Computed values

NPdSr2Zn (space group P4/mmm, no. 123) by GGA-PBEsol => density 5.757 g/cm3, mean NN distance 2.453 angstrom, unit-cell edge length a 5.241 angstrom, c-axis lattice parameter 3.791 angstrom, mean distance d_avg of the 2 nearest atoms from the Zn site 1.895 angstrom
GaLi2LuS4 (space group I-4, no. 82) by HSE06 => density 3.588 g/cm3, mean NN distance 2.368 angstrom, unit-cell edge length a 5.679 angstrom, c-axis lattice parameter 11.10 angstrom, mean distance d_avg of the 4 nearest atoms from the Li site 2.467 angstrom
AgCs2Cu3K2 (space group Pmm2, no. 25) by r²SCAN => density 3.594 g/cm3, mean NN distance 2.931 angstrom, unit-cell edge length a 4.619 angstrom, b 5.124 angstrom, mean bond length at the Cs site for 2-fold coordination 3.529 angstrom, mean bond length at the K site for 2-fold coordination 3.255 angstrom
CuPtTiZn (space group I-4m2, no. 119) by r²SCAN => density 10.94 g/cm3, mean NN distance 2.637 angstrom, unit-cell edge length a 4.306 angstrom, c-axis lattice parameter 6.088 angstrom, mean distance d_avg of the 12 nearest atoms from the Cu site 2.773 angstrom
Ba2Cr2F2OSe2 (space group I4/mmm, no. 139) by r²SCAN (remark: not the ground state) => density 5.606 g/cm3, mean NN distance 2.487 angstrom, unit-cell edge length a 4.224 angstrom, c-axis lattice parameter 19.61 angstrom, mean distance d_avg of the 2 nearest atoms from the Cr site 2.112 angstrom
NbTa2V3 (space group R-3m, no. 166) by r²SCAN => density 10.65 g/cm3, mean NN distance 2.702 angstrom, unit-cell edge length a 5.125 angstrom, c-axis lattice parameter 12.50 angstrom, mean bond length at the V site for 6-fold coordination 2.560 angstrom, mean bond length at the Nb site for 6-fold coordination 2.555 angstrom
MgPb3Se3Te (space group R3m, no. 160) by HSE06 => density 6.531 g/cm3, mean NN distance 2.697 angstrom, unit-cell edge length a 10.13 angstrom, c-axis lattice parameter 8.678 angstrom, mean distance d_avg of the 3 nearest atoms from the Mg site 2.562 angstrom
Au2BaP4 (space group I4/mmm, no. 139) by r²SCAN => density 7.153 g/cm3, mean NN distance 2.501 angstrom, unit-cell edge length a 6.493 angstrom, c-axis lattice parameter 7.215 angstrom, mean distance d_avg of the 4 nearest atoms from the Au site 2.455 angstrom
In3Al3N5Sb (space group Cm) by r²SCAN => density 5.672 g/cm3, mean NN distance 2.040 angstrom, unit-cell edge length a 11.26 angstrom, b 3.451 angstrom, c-axis lattice parameter 10.19 angstrom, β (conventional cell) 114.2 deg
GaLuO3 (space group R-3c, no. 167) by r²SCAN => density 9.070 g/cm3, mean NN distance 2.000 angstrom, unit-cell edge length a 5.387 angstrom, c-axis lattice parameter 12.79 angstrom, mean distance d_avg of the 3 nearest atoms from the Lu site 2.157 angstrom [lab value: GaLuO3 (phase not stated): density 8.8 g/cm³]
magnesium metasilicate ilmenite by r²SCAN => density 3.805 g/cm3, mean NN distance 1.810 angstrom, unit-cell edge length a 4.731 angstrom, c-axis lattice parameter 13.56 angstrom, mean distance d_avg of the 3 nearest atoms from the Mg site 1.992 angstrom [lab value: density 3.8 g/cm³ (ilmenite, 298 K), a = 4.722, c = 13.56 Å (ilmenite, hexagonal setting, powder X-ray diffraction)]
InPbTe (space group R-3m, no. 166) by r2SCAN+rVV10 => density 6.623 g/cm3, mean NN distance 2.878 angstrom, unit-cell edge length a 4.516 angstrom, c-axis lattice parameter 38.30 angstrom, mean distance d_avg of the 4 nearest atoms from the Pb site 2.886 angstrom
full-Heusler AlCo2Mn, -0.8% (001) biaxial strain by r²SCAN => density 7.367 g/cm3, mean NN distance 2.446 angstrom, minimum first-shell coordination distance d_min of Al 2.446 angstrom, longest center-to-vertex distance in the Al coordination polyhedron 2.446 angstrom, strain perpendicular to the (001) plane 0.882 %
C15 ZrCo2 (space group Fd-3m), +0.8% uniaxial strain along [001] by r²SCAN => density 8.654 g/cm3, mean NN distance 2.552 angstrom, minimum first-shell coordination distance d_min of Co 2.412 angstrom, longest center-to-vertex distance in the Co coordination polyhedron 2.425 angstrom, average transverse strain -0.255 % [lab value: unstrained ZrCo2 (Fd-3m): density 8.46 g/cm³]
In2Al3N2Sb3 (space group R3m) by r²SCAN => density 5.048 g/cm3, mean NN distance 2.301 angstrom, unit-cell edge length a 3.973 angstrom, c-axis lattice parameter 50.81 angstrom, mean distance d_avg of the 4 nearest atoms from the N site 2.257 angstrom
N2NbV (space group Pmm2, no. 25), superlattice with 3/3 periodicity by GGA-PBEsol => density 7.473 g/cm3, mean NN distance 2.115 angstrom, unit-cell edge length a 2.748 angstrom, b 2.836 angstrom, c-axis lattice parameter 14.70 angstrom, mean bond length at the Nb site for 6-fold coordination 2.172 angstrom
H6NaOsSc (space group F-43m, no. 216) by r²SCAN => density 5.662 g/cm3, mean NN distance 1.854 angstrom, unit-cell edge length a 6.768 angstrom, mean distance d_avg of the 12 nearest atoms from the Sc site 2.393 angstrom
BaCa2NbO9SrTa (space group P3m1, no. 156) by r²SCAN => density 5.111 g/cm3, mean NN distance 2.097 angstrom, unit-cell edge length a 5.788 angstrom, c-axis lattice parameter 8.098 angstrom, mean bond length at the Ba site for 9-fold coordination 2.871 angstrom, mean bond length at the Ca site for 9-fold coordination 2.766 angstrom
Al2MoTi3 (space group P4/mmm, no. 123) by r²SCAN => density 5.056 g/cm3, mean NN distance 2.737 angstrom, unit-cell edge length a 3.222 angstrom, c-axis lattice parameter 9.289 angstrom, mean distance d_avg of the 14 nearest atoms from the Al site 2.960 angstrom
Ag3AlIn2Te6 (space group C2) by r²SCAN => density 5.662 g/cm3, mean NN distance 2.732 angstrom, unit-cell edge length a 14.60 angstrom, b 6.321 angstrom, c-axis lattice parameter 9.129 angstrom, β (conventional cell) 110.5 deg
Ge3S2Se3Te (space group P3m1) by rVV10 => density 5.081 g/cm3, mean NN distance 2.616 angstrom, unit-cell edge length a 3.618 angstrom, c-axis lattice parameter 18.64 angstrom, mean distance d_avg of the 6 nearest atoms from the Ge site 2.657 angstrom
CoIrRh2 (space group I-4m2, no. 119) by r²SCAN => density 14.24 g/cm3, mean NN distance 2.651 angstrom, unit-cell edge length a 3.791 angstrom, c-axis lattice parameter 7.416 angstrom, mean distance d_avg of the 12 nearest atoms from the Ir site 2.661 angstrom
GeHg2SiTe2 (space group Pm, no. 6) by r2SCAN+rVV10 => density 8.082 g/cm3, mean NN distance 2.783 angstrom, mean bond length at the Ge site for 6-fold coordination 2.877 angstrom, mean bond length at the Si site for 6-fold coordination 2.796 angstrom
Ge2Mo6P (space group P-62m, no. 189) by r²SCAN => density 9.371 g/cm3, mean NN distance 2.530 angstrom, unit-cell edge length a 6.929 angstrom, c-axis lattice parameter 3.204 angstrom, average first-shell bond length around the Mo site 2.797 angstrom
InGaB2P3Sb (space group Cm) by r²SCAN => density 4.772 g/cm3, mean NN distance 2.137 angstrom, unit-cell edge length a 12.42 angstrom, b 3.612 angstrom, c-axis lattice parameter 6.619 angstrom, β (conventional cell) 99.39 deg
AgAl2AsSe2 (space group I-4m2) by r²SCAN => density 4.534 g/cm3, mean NN distance 2.467 angstrom, unit-cell edge length a 3.978 angstrom, c-axis lattice parameter 18.27 angstrom, mean distance d_avg of the 4 nearest atoms from the Al site 2.435 angstrom
PtS6SnW (space group Cm, no. 8) by r2SCAN+rVV10 => density 6.155 g/cm3, mean NN distance 2.391 angstrom, unit-cell edge length a 18.98 angstrom, b 3.495 angstrom, c-axis lattice parameter 5.616 angstrom, β (conventional cell) 92.00 deg
C3TaTi5 (space group P31m, no. 157) by r²SCAN => density 6.338 g/cm3, mean NN distance 2.121 angstrom, unit-cell edge length a 5.305 angstrom, c-axis lattice parameter 4.904 angstrom, mean distance d_avg of the 3 nearest atoms from the Ta site 2.158 angstrom
WCuNi2 (space group I-4m2) by r²SCAN => density 12.68 g/cm3, mean NN distance 2.546 angstrom, unit-cell edge length a 3.600 angstrom, c-axis lattice parameter 7.367 angstrom, mean distance d_avg of the 12 nearest atoms from the Cu site 2.566 angstrom
Hf2N2O (space group I4/mmm) by r²SCAN => density 7.703 g/cm3, mean NN distance 2.021 angstrom, unit-cell edge length a 3.991 angstrom, c-axis lattice parameter 10.85 angstrom, mean distance d_avg of the 5 nearest atoms from the Hf site 2.100 angstrom
B4VZr (space group P6/mmm, no. 191), superlattice with 2/2 periodicity by r²SCAN => density 5.709 g/cm3, mean NN distance 1.990 angstrom, unit-cell edge length a 3.080 angstrom, c-axis lattice parameter 13.13 angstrom, mean bond length at the Zr site for 12-fold coordination 2.530 angstrom, mean bond length at the V site for 12-fold coordination 2.316 angstrom
V2AlC (space group R-3m) by r²SCAN => density 4.842 g/cm3, mean NN distance 2.198 angstrom, unit-cell edge length a 2.894 angstrom, c-axis lattice parameter 19.98 angstrom, mean distance d_avg of the 3 nearest atoms from the V site 2.002 angstrom [lab value: V2AlC (211 MAX phase, P63/mmc): density 4.8 g/cm³]